Calculated properties

1. LaAg3Ga [I4mm]: r²SCAN+SOC formation energy -0.3 eV atom⁻¹
2. TiPd₂Sb [P4/mmm, no. 123]: DFT-r2SCAN formation energy -0.5 eV atom⁻¹
3. Ca₆Ni₃Pd₂Rh [Immm, no. 71]: DFT-HSE06 formation energy -0.3 eV atom⁻¹
4. ScNi₂Al [P4/mmm, no. 123]: DFT-PBEsol formation energy -0.6 eV atom⁻¹
5. ScHfRh₂ [Fm3̄m, no. 225]: DFT-r2SCAN formation energy -1.0 eV atom⁻¹
6. ordered Ga₀.₂Al₀.₈N [I4̄, no. 82]: DFT-PBEsol formation energy -1.3 eV atom⁻¹
7. Ca₂CdAs₂ [Cmc2₁, no. 36]: DFT-r2SCAN formation energy -1.1 eV atom⁻¹
8. PtGe3S4Se2Te2 [P1]: PET-OMat-S+D3(BJ) (machine-learned potential) formation energy -0.3 eV atom⁻¹
9. ordered Sc₀.₅Ga₀.₅N [P4/nmm, no. 129]: DFT (LDA) (remark: doubtful: it includes the strain energy of another functional's geometry) formation energy -1.3 eV atom⁻¹
10. Gd₃RbTl₂S₆ [C2/m, no. 12]: DFT-r2SCAN formation energy -1.9 eV atom⁻¹
11. K₂ZnO₂ [Ibam, no. 72]: DFT-r2SCAN formation energy -1.5 eV atom⁻¹
12. Ag₃Al₂GaSe₆ [C2, no. 5]: DFT-r2SCAN formation energy -0.6 eV atom⁻¹
13. Zn₂BiS [R3̄m, no. 166]: r²SCAN+rVV10 formation energy -0.2 eV atom⁻¹
14. CrRu₃ [Pm3̄m, no. 221]: DFT-r2SCAN formation energy 0.2 eV atom⁻¹
15. MoSi2-type Ti2Pd [I4/mmm]: RPA@r²SCAN formation energy -0.5 eV atom⁻¹
16. FrPtH [Cmcm]: DFT-r2SCAN formation energy -0.3 eV atom⁻¹
17. TaW₅ [Cmmm, no. 65]: DFT-r2SCAN formation energy -0.1 eV atom⁻¹
18. Cu₂IrZn [P4/mmm, no. 123]: r²SCAN+SOC formation energy -0.1 eV atom⁻¹
19. Ba2Cu2In [Immm]: DFT-r2SCAN formation energy -0.2 eV atom⁻¹
20. SrGaB2S3O3 [P1]: rVV10 (remark: doubtful: it includes the strain energy of another functional's geometry) formation energy -1.6 eV atom⁻¹
21. SrMg₂Au [Cmcm, no. 63]: DFT-r2SCAN formation energy -0.5 eV atom⁻¹
22. TiTaMo2 [Pmmm]: MS-PBEl formation energy -0.1 eV atom⁻¹
23. PbHg₄Te₅ [Imm2, no. 44]: DFT-HSE06 formation energy -0.3 eV atom⁻¹
24. FrRb₃Br₄ [Cmmm, no. 65]: DFT-r2SCAN formation energy -2.1 eV atom⁻¹
25. ordered Si₀.₅Sn₀.₅ [Pnnm, no. 58]: DFT-PBEsol formation energy 0.1 eV atom⁻¹
26. HfTiNbAu [P4mm, no. 99]: DFT-r2SCAN formation energy -0.3 eV atom⁻¹
27. Ba₂HfTaO₆ [P4/mmm, no. 123]: rMS-RPBEl (remark: doubtful: it includes the strain energy of another functional's geometry) formation energy -3.0 eV atom⁻¹
28. Pd₂B [C2/m, no. 12]: DFT (LDA) (remark: doubtful: it includes the strain energy of another functional's geometry) formation energy -0.2 eV atom⁻¹
29. GaSb [P4₂/mnm, no. 136]: DFT (LDA) formation energy -0.1 eV atom⁻¹ [experiment: GaSb (F-43m): formation enthalpy = -41.9 kJ/mol, or -0.217 eV per atom]
30. ScPt3Al2 [P4/mmm]: DFT-PBEsol formation energy -1.1 eV atom⁻¹
31. Ag4CuIn [P3m1]: SevenNet-0 (machine-learned potential) formation energy 0.1 eV atom⁻¹
32. HfSTe [P63mc]: PET-OMAD-S (machine-learned potential) (remark: doubtful: it includes the strain energy of another functional's geometry) formation energy -1.2 eV atom⁻¹